DFT results

Task: estimate the r²SCAN result for Na1 Se5 Zr4 (No. 194).
Answer: volume 20.9 Å³ per atom

Task: estimate the r²SCAN result for aluminate sodalite Cd4Al6O12S.
Answer: volume 15.0 Å³ per atom

Task: estimate the r²SCAN result for Be2 La2 O7 Si1 (No. 113).
Answer: volume 11.8 Å³ per atom

Q: What does r2SCAN+rVV10 give for half-Heusler TiRhSb (F-43m)?
A: The volume is 18.8 Å³ per atom.

Task: estimate the r²SCAN result for Er4ReHO3(C2O4)2(HPO3)3·8H2O (No. 1).
Answer: volume 10.3 Å³ per atom

Q: What does r²SCAN give for B4 Nd1 Rh4 (No. 137)?
A: The volume is 11.9 Å³ per atom.

Q: What does r²SCAN give for NaBiF4 (I41/amd)?
A: The volume is 14.3 Å³ per atom.

Q: What does r²SCAN give for Ca2 H6 Os1 (No. 164)?
A: The volume is 10.5 Å³ per atom.

Task: estimate the r²SCAN result for Al9 Ba1 Fe2 H2 (No. 65).
Answer: volume 15.7 Å³ per atom

Q: What does HSE06+D3 give for I1 In1 O1 (No. 59)?
A: The volume is 23.3 Å³ per atom.

Task: estimate the r2SCAN+U result for Bi2Co2Ga2O9 (Pbam).
Answer: volume 12.2 Å³ per atom

Q: What does r2SCAN+rVV10 give for Ag3 Cs1 Mg1 Te3 (No. 25)?
A: The volume is 29.8 Å³ per atom.

Task: estimate the r²SCAN result for Pt2 Ru1 Sc3 Sn3 (No. 189).
Answer: volume 19.0 Å³ per atom

Task: estimate the r²SCAN result for AgSbP14 (Pnma).
Answer: volume 22.3 Å³ per atom

Q: What does PBE give for B11 ZrAg?
A: The volume is 20.3 Å³ per atom.
In experiments on it, the volume is 19.85 Å³/atom (diffraction).

Q: What does vdW-DF3-opt2 give for Ge1 O2 Sn1 (No. 4)?
A: The volume is 17.6 Å³ per atom.

Q: What does r2SCAN+rVV10 give for Ca2 H4 Pd1 (No. 139)?
A: The volume is 12.2 Å³ per atom.

Task: estimate the r²SCAN result for Ge1 Ni4 Si1 (No. 174).
Answer: volume 11.4 Å³ per atom

Q: What does r²SCAN give for AcPd2Si2 (I4/mmm)?
A: The volume is 19.3 Å³ per atom.

Task: estimate the r2SCAN+D4 result for Cu1 Sc1 Te2 (No. 122).
Answer: volume 30.0 Å³ per atom

Task: estimate the r2SCAN+rVV10 result for Al1 F5 Tl2 (No. 123).
Answer: volume 17.7 Å³ per atom
Experiment gives Al1 F5 Tl2 (Cmcm) a volume of 19.32 Å³/atom (diffraction).

Q: What does r2SCAN+rVV10 give for As1 Rb1 S2 Ta2 (No. 194)?
A: The volume is 19.5 Å³ per atom.

Task: estimate the r²SCAN result for Ca3GeO4Cl2 (Pnma).
Answer: volume 17.2 Å³ per atom
When it is measured, the volume is 17.28 Å³/atom (295 K, diffraction).

Task: estimate the r²SCAN result for KBiF6 (R-3m).
Answer: volume 16.3 Å³ per atom
Measurements on KBiF6 (P-4c2) find a volume of 17.33 Å³/atom (diffraction).

Task: estimate the r²SCAN result for H2 Li2 Pd1 (No. 139).
Answer: volume 9.8 Å³ per atom

Q: What does r²SCAN give for Bi1 F5 Rb2 (No. 63)?
A: The volume is 19.3 Å³ per atom.

Q: What does r²SCAN give for P1 Pd1 Ra1 (No. 14)?
A: The volume is 26.6 Å³ per atom.

Q: What does r²SCAN give for Cr1 Ge1 In2 O8 (No. 38)?
A: The volume is 13.3 Å³ per atom.

Q: What does r²SCAN give for Al2 Co1 Cu1 Pt4 (No. 139)?
A: The volume is 13.8 Å³ per atom.

Q: What does r2SCAN+rVV10 give for Cs1 H2 Rb1 (No. 225)?
A: The volume is 24.6 Å³ per atom.

Q: What does r²SCAN give for Cs2CaH4 (I4/mmm)?
A: The volume is 23.4 Å³ per atom.

Task: estimate the r²SCAN result for delafossite CuInO2 (R-3m).
Answer: volume 13.7 Å³ per atom
In experiments on CuInO2 (R-3m), the volume is 13.60 Å³/atom (diffraction).